{"compound": "Pb4 S3 Se1", "space_group": "R-3m, no. 166", "system": "at 3 GPa", "method": "PW91", "atomic volume [A^3/atom]": 26.7}
{"compound": "GeSi3O8", "space_group": "C2/m", "method": "SevenNet-l3i5+D3(BJ) (machine-learned potential)", "heat of formation [eV/atom]": -2.47}
{"compound": "C5 W1 Zr4", "space_group": "R-3m, no. 166", "method": "DFT-PBEsol", "lattice parameter along the a axis [Å]": 3.249, "c-axis length [Å]": 39.85, "D_calc [g/cc]": 8.323, "mean NN distance [Å]": 2.282}
{"compound": "NbNO", "space_group": "I41md", "method": "DFT-PBE", "remark": "without LO-TO splitting", "highest-frequency Γ mode without LO–TO splitting [cm⁻¹]": 766}
{"compound": "zinc-blende ZnO", "method": "SCAN", "atomic volume [A^3/atom]": 11.8, "experiment": "ZnO (P63mc): volume 11.90 Å³/atom (298 K, diffraction)"}
{"compound": "rhombohedral Al4C3", "method": "DFT-r2SCAN", "calculated direct band gap [eV]": 2.384}
{"compound": "Hf1 Pt1 Te4", "space_group": "P2/m, no. 10", "method": "PBE+D3(BJ)", "lattice parameter along the a axis [Å]": 6.046, "b-axis lattice constant [Å]": 3.988, "c-axis length [Å]": 6.672, "D_calc [g/cc]": 9.127, "mean NN distance [Å]": 2.769, "angle between the a and c axes of the conventional cell [deg]": 91.04}
{"compound": "NbOCl3", "space_group": "P42/mnm", "system": "-1.2% biaxial strain in the (001) plane", "method": "rev-vdW-DF2", "atomic volume [A^3/atom]": 22.1, "experiment": "unstrained NbOCl3 (P42/mnm): volume 23.40 Å³/atom (diffraction)"}